First-principles data

gamma-TiCu [#129] ((110) biaxial strain, ε = -1.5%) was studied in PBEsol, where its calculated band gap equals 0.00 eV.
BaWF6 [R-3m] was studied in PBEsol (remark: doubtful: it relaxed to a cell whose proportions differ from the given one's by over 8%), where its calculated band gap equals 0.00 eV.
tungsten diarsenide [#187] was studied in BEEF-vdW, where its calculated band gap equals 0.00 eV.
Within r2SCAN+SOC, FeMoAl [#164] (remark: not the ground state) is found to have a calculated band gap of 0.00 eV.
TaCoSn [#216] (using the VCoSn cell parameters) was studied in rSCAN, where its calculated band gap equals 1.26 eV.
ordered Sn₀.₁₂₅Ge₀.₂₅Si₀.₆₂₅ [#25] ((100) biaxial strain, ε = -3.6%) was studied in mBJ (remark: doubtful: so small a gap may close between the k-points), where its calculated band gap equals 0.09 eV.
Within r²SCAN, Cu₂NiSn [#123] is found to have a calculated band gap of 0.00 eV.
Within r2SCAN+D3(BJ)-ATM, Hf3NbN3 [R3m] is found to have a calculated band gap of 0.00 eV.
Li₂NaInCl₆ [#146] ((101̄0) biaxial strain, ε = -0.8%) was studied in GW (G₀W₀@HSE06), where its calculated band gap equals 6.83 eV.
Within HSE06, SrCaMgN₆C₆O₆ [#146] is found to have a calculated band gap of 5.79 eV.
In experiments on MnGe (P213) at ambient pressure, the band gap is 0 eV (a metal, no gap). Within r²SCAN, MnGe [P213] (at 10 GPa) is found to have a calculated band gap of 0.00 eV.
ordered Mg₀.₅Cd₀.₅Te [#115] was studied in vdW-DF-cx, where its calculated band gap equals 1.42 eV.